| Compound | Symmetry | System | expt. | Method | Result |
|---|---|---|---|---|---|
| ZnMgSe₂ | P3m1 | (0001) biaxial strain, ε = +0.8% | - | DFT-PBE | elastic strain energy 0.834 meV/atom; avg. in-plane stress (+ = tension) 0.727 GPa |
| GaB₃N₃P | Cm | - | - | PBE+D3(BJ) | crystallographic density D_x 3.184 g cm⁻³; average nearest-neighbor distance 1.552 Å; length of lattice vector a 13.84 Å; lattice parameter b 2.803 Å; unit-cell parameter c 5.043 Å; lattice parameter β (conventional cell) 111.0 deg |
| niobium arsenide | I4₁md | - | volume = 17.39 Å³/atom (diffraction) | DFT (r2SCAN) | cell volume per atom 18 Å^3/atom |
| anatase hafnium oxide | I4₁/amd | - | HfO2 (P21/c): volume = 11.53 Å³/atom (diffraction) | SevenNet-0 (machine-learned potential) | cell volume per atom 14 Å^3/atom |
| SnGe₂Si₂ | Cm | (001) biaxial strain, ε = +1% | - | HSE06@PBE | theoretical min. direct gap 1.070 eV |
| Sn₃GeSe₈ | P2/m | - | - | DFT (r2SCAN) | hole effective mass (harmonic mean over directions) 0.599 mₑ |
| PtCoGeSi | Pm | (001) biaxial strain, ε = +0.75% | - | PET-OMat-S (machine-learned potential) | elastic strain energy 1.246 meV/atom; avg. in-plane stress (+ = tension) 1.837 GPa |
| aluminum antimonide | - | uniaxial strain ∥ [001]: +3%, transverse dimensions constant | unstrained AlSb (F-43m): band gap = 1.6 eV | GW (G₀W₀@PBE) | theoretical bandgap energy 1.6 eV |
| InSc₃N₄ | C2/m | 6 GPa | - | PET-OMat-S (machine-learned potential) | cell volume per atom 12 Å^3/atom |
| 6H-silicon carbide | - | +4.5% (0001) biaxial strain, out-of-plane dimension fixed | unstrained SiC (6H, P63mc): hole mass = 1 m_e (single overall value) | GLLB-SC | hole effective mass (harmonic mean over directions) 0.625 mₑ |
| WPI | P6̄m2 | keeping the WPBr lattice | - | DFT (LDA) | density of electronic states g(E) within roughly 0.2 eV on either side of the Fermi level 0.557 states/eV per atom |
| LaScAl2O6 | P-3m1 | - | - | DFT-PBEsol | theoretical min. direct gap 3.782 eV |